Simulation summary

Calculations on ordered Si2Se0.25S0.75 [Cm] with r²SCAN+rVV10 yield a mean atomic volume of 21.6 Å³ per atom.

Calculations on the magnesium silicide Mg2Si [Pnma] with DFT-PBEsol yield a mean atomic volume of 19.4 Å³ per atom. As measured, Mg2Si (Fm-3m) has a volume of 21.22 Å³/atom (diffraction).